PBE0+D4 predicts that Na2O (P6_3/mmc) (at 0.5 GPa) has a calculated smallest direct gap of 3.646 eV.
HSE06 gives Ba3ZrPb2O9 (P-3m1) (in the Ba3ZrTi2O9 lattice) a calculated smallest direct gap of 3.652 eV.
rSCAN gives Cd3ZnHgSeTe4 (C222) a calculated smallest direct gap of 0.710 eV.
PW91 predicts that tetragonal rutile SnO2 has a calculated smallest direct gap of 0.627 eV. As measured, it has a band gap of 3.5 eV (rutile).
PBE+D3 predicts that SnO (Pmn21) (+5.4% shear strain between [001] and [100]) (remark: doubtful: it relaxed to a cell whose proportions differ from the given one's by over 8%) has a calculated smallest direct gap of 2.029 eV. In experiments on unstrained SnO (P4/nmm), the smallest direct gap is 2.5 eV.
HSE06@PBE predicts that cinnabar-type HgSe (P3121) has a calculated smallest direct gap of 1.135 eV. When HgSe (F-43m) is measured, the band gap is 0.0 eV (zero-gap material).
HSE06 predicts that Se (P3_121) (+1.5% isotropic strain within the (0001) plane) has a calculated smallest direct gap of 1.348 eV. In the lab, unstrained Se (P3221) shows a smallest direct gap of 1.95 eV (at an unstated temperature).
PBEsol predicts that Cu2ZnSnS4 (Pmn21) (remark: doubtful: the gap is so narrow that the bands may be crossed or inverted) has a calculated smallest direct gap of 0.071 eV.
SCAN predicts that a freestanding sheet of AlS has a calculated smallest direct gap of 3.068 eV.
HSE06@PBE gives HfZrSe4 (I41/a) a calculated smallest direct gap of 1.692 eV.
HSE06@PBE predicts that Hf2Si2SO7 (Cm) ([100], [010] shear strain component = +3.6%) has a calculated smallest direct gap of 5.209 eV.
rSCAN gives LuAgZnP2 (P3m1) (uniaxial [0001] strain of +1%) a calculated smallest direct gap of 1.099 eV.
HSE06@PBE predicts that a sheet of MoSTe (-1% uniaxial strain along a shortest lattice vector) has a calculated smallest direct gap of 1.905 eV.
PBE gives Mg7ZnO8 (P2/m) (-1.5% isotropic strain within the (010) plane) a calculated smallest direct gap of 3.755 eV.
optB88-vdW gives TiSiC2 (R3m) (+2% isotropic strain within the (0001) plane) a calculated smallest direct gap of 1.460 eV.
RPBE gives CuAu-ordered Ga2PAs a calculated smallest direct gap of 0.678 eV. Measurements on GaP0.5As0.5 (alloy, F-43m) find a smallest direct gap of 2.04 eV (polycrystal, 1e+17 carriers per cm³, 300 K, electroreflectance).
PBE gives AgCu3O2 (Cmce) ((001) biaxial strain, ε∥ = +2%, ε⊥ = 0) a calculated smallest direct gap of 0.576 eV.
PBEsol predicts that a freestanding sheet of BSb has a calculated smallest direct gap of 0.335 eV.
rev-vdW-DF2 predicts that a sheet of GeSb2Te4 has a calculated smallest direct gap of 0.559 eV.
LDA predicts that 2H-MoTe2 (+1.5% isotropic strain within the (0001) plane) has a calculated smallest direct gap of 0.904 eV. When unstrained MoTe2 (P63/mmc) is measured, the smallest direct gap is 1.03 eV (room-temperature photoluminescence).
HSE06@PBE gives Ga3AlO6 (Cm) (+1.5% shear strain between [100] and [010]) a calculated smallest direct gap of 4.196 eV. In experiments on Al0.5Ga1.5O3 (alloy, monoclinic beta, C2/m), the band gap is 5.15 eV (film, XPS energy loss onset).
HSE06 predicts that rock salt PbSe (Fm-3m) has a calculated smallest direct gap of 0.633 eV. Experiment gives it a smallest direct gap of 0.29 eV (rocksalt, 300 K).
HSE06 gives Sc2GaN3 (P-3m1) a calculated smallest direct gap of 3.211 eV.
PBE0@PBE gives Cs4HFI2 (Cmmm) a calculated smallest direct gap of 4.836 eV.